First-principles data

BeTl2Br4 (#11) by r2SCAN+rVV10 → high-frequency edge of the phonon DOS 521 cm-1, highest Γ-point LO phonon wavenumber 521 cm-1, arithmetic mean of the phonon frequencies 131 cm-1, θ_D (from mean phonon frequency) 251 K, maximum phonon gap width Δω_max 254 cm-1, zero-point energy 24.4 meV atom⁻¹
Lu (P63/mmc) by r2SCAN → high-frequency edge of the phonon DOS 115 cm-1, arithmetic mean of the phonon frequencies 86 cm-1, θ_D (from mean phonon frequency) 164 K, maximum phonon gap width Δω_max 0 cm-1, zero-point energy 15.9 meV atom⁻¹, constant-volume specific heat (Cv, 298 K) 0.140 J/(g K); vs experiment: Debye temperature = 183.2 K (calorimetric, value at 0 K)
Ba4GaSbO8 (Cmmm) by r2SCAN → high-frequency edge of the phonon DOS 680 cm-1, arithmetic mean of the phonon frequencies 273 cm-1, θ_D (from mean phonon frequency) 524 K, maximum phonon gap width Δω_max 0 cm-1, zero-point energy 50.8 meV atom⁻¹, constant-volume specific heat (Cv, 298 K) 0.338 J/(g K)
GdVO3 (Pnma) by r2SCAN+U → high-frequency edge of the phonon DOS 670 cm-1, arithmetic mean of the phonon frequencies 343 cm-1, θ_D (from mean phonon frequency) 659 K, maximum phonon gap width Δω_max 46 cm-1, zero-point energy 63.8 meV atom⁻¹, constant-volume specific heat (Cv, 298 K) 0.380 J/(g K)
NbP2O7 (#4) by r2SCAN → high-frequency edge of the phonon DOS 1245 cm-1, highest Γ-point LO phonon wavenumber 1245 cm-1, arithmetic mean of the phonon frequencies 515 cm-1, θ_D (from mean phonon frequency) 987 K, maximum phonon gap width Δω_max 138 cm-1, zero-point energy 95.7 meV atom⁻¹
NpP4S12 (#88) by r2SCAN → high-frequency edge of the phonon DOS 626 cm-1, highest Γ-point LO phonon wavenumber 626 cm-1, arithmetic mean of the phonon frequencies 270 cm-1, θ_D (from mean phonon frequency) 518 K, maximum phonon gap width Δω_max 112 cm-1, zero-point energy 50.2 meV atom⁻¹
BaCo2P2O8 (#14) by r2SCAN+U → high-frequency edge of the phonon DOS 1148 cm-1, highest Γ-point LO phonon wavenumber 1148 cm-1, arithmetic mean of the phonon frequencies 440 cm-1, θ_D (from mean phonon frequency) 844 K, maximum phonon gap width Δω_max 295 cm-1, zero-point energy 81.9 meV atom⁻¹
Al by r2SCAN → high-frequency edge of the phonon DOS 348 cm-1, arithmetic mean of the phonon frequencies 231 cm-1, θ_D (from mean phonon frequency) 443 K, maximum phonon gap width Δω_max 0 cm-1, zero-point energy 42.9 meV atom⁻¹, constant-volume specific heat (Cv, 298 K) 0.829 J/(g K); vs experiment: Debye temperature = 428 K (compiled low-temperature limit)
ZnYCsTe3 (#63) by r2SCAN+rVV10 → high-frequency edge of the phonon DOS 203 cm-1, highest Γ-point LO phonon wavenumber 203 cm-1, arithmetic mean of the phonon frequencies 101 cm-1, θ_D (from mean phonon frequency) 193 K, maximum phonon gap width Δω_max 0 cm-1, zero-point energy 18.8 meV atom⁻¹
ScMn3Ba4O12 (#166) by r2SCAN+U (remark: may be too low, without LO-TO splitting) → high-frequency edge of the phonon DOS 718 cm-1
VCaF4 (#15) by r2SCAN+U → high-frequency edge of the phonon DOS 585 cm-1, highest Γ-point LO phonon wavenumber 573 cm-1, arithmetic mean of the phonon frequencies 266 cm-1, θ_D (from mean phonon frequency) 511 K, maximum phonon gap width Δω_max 0 cm-1, zero-point energy 49.5 meV atom⁻¹
K3GeO3NH2 (#2) by r2SCAN → high-frequency edge of the phonon DOS 3365 cm-1, highest Γ-point LO phonon wavenumber 3365 cm-1, arithmetic mean of the phonon frequencies 572 cm-1, θ_D (from mean phonon frequency) 1096 K, maximum phonon gap width Δω_max 1594 cm-1, zero-point energy 106.3 meV atom⁻¹
Bi13O20 (#197) by r2SCAN → high-frequency edge of the phonon DOS 649 cm-1, arithmetic mean of the phonon frequencies 249 cm-1, θ_D (from mean phonon frequency) 477 K, maximum phonon gap width Δω_max 37 cm-1, zero-point energy 46.3 meV atom⁻¹, constant-volume specific heat (Cv, 298 K) 0.232 J/(g K)
CaBiCr2O8 (F222) by r2SCAN+U (remark: has imaginary modes; may be too low, without LO-TO splitting) → high-frequency edge of the phonon DOS 950 cm-1
In4Bi2S9 (#165) by r2SCAN → high-frequency edge of the phonon DOS 320 cm-1, arithmetic mean of the phonon frequencies 169 cm-1, θ_D (from mean phonon frequency) 324 K, maximum phonon gap width Δω_max 0 cm-1, zero-point energy 31.4 meV atom⁻¹, constant-volume specific heat (Cv, 298 K) 0.300 J/(g K)
Al2AuCuS4 (#121) by r2SCAN → high-frequency edge of the phonon DOS 489 cm-1, highest Γ-point LO phonon wavenumber 486 cm-1, arithmetic mean of the phonon frequencies 233 cm-1, θ_D (from mean phonon frequency) 448 K, maximum phonon gap width Δω_max 43 cm-1, zero-point energy 43.4 meV atom⁻¹
La3ONSe2 (#12) by r2SCAN → high-frequency edge of the phonon DOS 582 cm-1, highest Γ-point LO phonon wavenumber 582 cm-1, arithmetic mean of the phonon frequencies 195 cm-1, θ_D (from mean phonon frequency) 373 K, maximum phonon gap width Δω_max 33 cm-1, zero-point energy 36.2 meV atom⁻¹
DyAsO4 (I41/amd) by r2SCAN → high-frequency edge of the phonon DOS 945 cm-1, highest Γ-point LO phonon wavenumber 938 cm-1, arithmetic mean of the phonon frequencies 390 cm-1, θ_D (from mean phonon frequency) 749 K, maximum phonon gap width Δω_max 259 cm-1, zero-point energy 72.6 meV atom⁻¹
CuLaTeS (#14) by r2SCAN → high-frequency edge of the phonon DOS 291 cm-1, highest Γ-point LO phonon wavenumber 291 cm-1, arithmetic mean of the phonon frequencies 139 cm-1, θ_D (from mean phonon frequency) 267 K, maximum phonon gap width Δω_max 37 cm-1, zero-point energy 25.9 meV atom⁻¹
PdCoZnO4 (#74) by r2SCAN+U (remark: may be too low, without LO-TO splitting) → high-frequency edge of the phonon DOS 650 cm-1
ZnBa2S3 (#62) by r2SCAN+rVV10 → high-frequency edge of the phonon DOS 320 cm-1, highest Γ-point LO phonon wavenumber 320 cm-1, arithmetic mean of the phonon frequencies 159 cm-1, θ_D (from mean phonon frequency) 306 K, maximum phonon gap width Δω_max 20 cm-1, zero-point energy 29.7 meV atom⁻¹
In2SiS3 (#2) by r2SCAN+rVV10 → high-frequency edge of the phonon DOS 571 cm-1, highest Γ-point LO phonon wavenumber 571 cm-1, arithmetic mean of the phonon frequencies 197 cm-1, θ_D (from mean phonon frequency) 378 K, maximum phonon gap width Δω_max 97 cm-1, zero-point energy 36.7 meV atom⁻¹
ThLa2S5 (#62) by r2SCAN → high-frequency edge of the phonon DOS 337 cm-1, highest Γ-point LO phonon wavenumber 337 cm-1, arithmetic mean of the phonon frequencies 176 cm-1, θ_D (from mean phonon frequency) 338 K, maximum phonon gap width Δω_max 0 cm-1, zero-point energy 32.7 meV atom⁻¹
α-SnO (P4/nmm) by r2SCAN+rVV10 (remark: may be too low, without LO-TO splitting) → high-frequency edge of the phonon DOS 535 cm-1
LaCN2F (#63) by r2SCAN → high-frequency edge of the phonon DOS 2216 cm-1, highest Γ-point LO phonon wavenumber 2214 cm-1, arithmetic mean of the phonon frequencies 476 cm-1, θ_D (from mean phonon frequency) 913 K, maximum phonon gap width Δω_max 713 cm-1, zero-point energy 88.5 meV atom⁻¹
Zn2EuGe2 (#129) by r2SCAN → high-frequency edge of the phonon DOS 247 cm-1, arithmetic mean of the phonon frequencies 129 cm-1, θ_D (from mean phonon frequency) 248 K, maximum phonon gap width Δω_max 41 cm-1, zero-point energy 24.1 meV atom⁻¹, constant-volume specific heat (Cv, 298 K) 0.281 J/(g K)
BaLaCuO5B (#100) by r2SCAN → high-frequency edge of the phonon DOS 1319 cm-1, highest Γ-point LO phonon wavenumber 1312 cm-1, arithmetic mean of the phonon frequencies 373 cm-1, θ_D (from mean phonon frequency) 715 K, maximum phonon gap width Δω_max 281 cm-1, zero-point energy 69.3 meV atom⁻¹
CaFe2Sb2P6O24 (#148) by r2SCAN+U → high-frequency edge of the phonon DOS 1297 cm-1, highest Γ-point LO phonon wavenumber 1292 cm-1, arithmetic mean of the phonon frequencies 500 cm-1, θ_D (from mean phonon frequency) 958 K, maximum phonon gap width Δω_max 256 cm-1, zero-point energy 92.9 meV atom⁻¹
AlIn4CuSe8 (#111) by r2SCAN+rVV10 → high-frequency edge of the phonon DOS 373 cm-1, highest Γ-point LO phonon wavenumber 372 cm-1, arithmetic mean of the phonon frequencies 148 cm-1, θ_D (from mean phonon frequency) 284 K, maximum phonon gap width Δω_max 69 cm-1, zero-point energy 27.6 meV atom⁻¹
NiCa4O6 (#167) by r2SCAN+U → high-frequency edge of the phonon DOS 617 cm-1, highest Γ-point LO phonon wavenumber 617 cm-1, arithmetic mean of the phonon frequencies 336 cm-1, θ_D (from mean phonon frequency) 645 K, maximum phonon gap width Δω_max 0 cm-1, zero-point energy 62.6 meV atom⁻¹
Zr3HfO8 (#1) by r2SCAN → high-frequency edge of the phonon DOS 791 cm-1, highest Γ-point LO phonon wavenumber 791 cm-1, arithmetic mean of the phonon frequencies 372 cm-1, θ_D (from mean phonon frequency) 713 K, maximum phonon gap width Δω_max 0 cm-1, zero-point energy 69.1 meV atom⁻¹
SnYTe3 (#12) by r2SCAN+rVV10 (remark: has imaginary modes; may be too low, without LO-TO splitting) → high-frequency edge of the phonon DOS 183 cm-1